First-principles data

DFT-r2SCAN run on BiSn₃LiTe₅ in R3m finished: E_f = -0.40 eV atom⁻¹
DFT-r2SCAN run on SrMnSb2 in P4/nmm, (101) surface, 8.1 Å film (remark: not the ground state; doubtful) finished: workfunction = 3.64 eV
DFT-PBEsol run on CuLaO₃ in Pbcm finished: atomic volume = 13.6 Å^3/atom; vs expt.: CuLaO3 (P4/mmm): volume = 11.59 Å³/atom (diffraction)
DFT-PBEsol run on (11-20)-oriented TlSmS₂ surface in R-3m, 4.1 Å film finished: net magnetic moment μ = 1.25 μB/atom
DFT-r2SCAN run on (010)-oriented TiVLiSe₄ surface in Cm, 8.7 Å film (remark: doubtful) finished: maximum local spin moment = 1.771 Bohr magnetons
r²SCAN+D3(BJ) run on CdCl₂ in R-3m, sheet, 1 layer finished: electron affinity = 3.68 eV
OFR2 run on Al₃Fe₆ZrHf₂ in Immm (remark: doubtful: it includes the strain energy of another functional's geometry) finished: E_f = -0.33 eV atom⁻¹
DFT-PBEsol run on ScAsTe in P4/nmm finished: N(E) within ~0.4 eV of E_F = 0.317 states/eV per atom
DFT-HSE06 run on Au₁₃Pd₃ in Amm2, V_Au[0] (site 1 of 7), 32-atom cell, Pd-rich (remark: doubtful: it includes the strain energy of another functional's geometry) finished: formation enthalpy = 0.71 eV
DFT-r2SCAN run on YPtPdIn, (110) film, about 12 Å thick, with Ga for the outermost In finished: N(E) within ~0.2 eV of E_F = 0.532 states/eV per atom
rMS-RPBEl run on Tl₂CuAgCl₆ in I4/mmm, Tl_Cl[0] (site 2 of 2), 30-atom cell finished: N(E) within ~0.4 eV of E_F = 0.240 states/eV per atom
DFT-HSE06 run on AlIn₅As₆ in C2, Zn_Al, 1 in 4 finished: computed largest energy gap near the Fermi level = 0.667 eV, computed energy gap between occupied and unoccupied states = 0.000 eV
r²SCAN0 run on AlGa₂In₃Sb₆ in P-4m2, Tl_In (site 2 of 2), 1 in 6 finished: computed largest energy gap near the Fermi level = 1.355 eV, computed energy gap between occupied and unoccupied states = 1.355 eV
PBEsol+DMFT run on Pd₅VAs in P4/mmm, Sb_As, 1 in 4 finished: largest long-lived d-shell local moment in the paramagnetic state = 2.342 Bohr magnetons, largest equal-time local magnetic moment of any d shell = 2.746 Bohr magnetons
DFT-r2SCAN run on (010)-oriented Ni₂Ti₄P₃ surface in Amm2, 21.4 Å film finished: N(E) within ~0.2 eV of E_F = 0.560 states/eV per atom
r²SCAN+D3(BJ) run on In₈TeS₂Se₅ in Pm, sheet, 2 layers finished: computed minimum direct band gap = 1.542 eV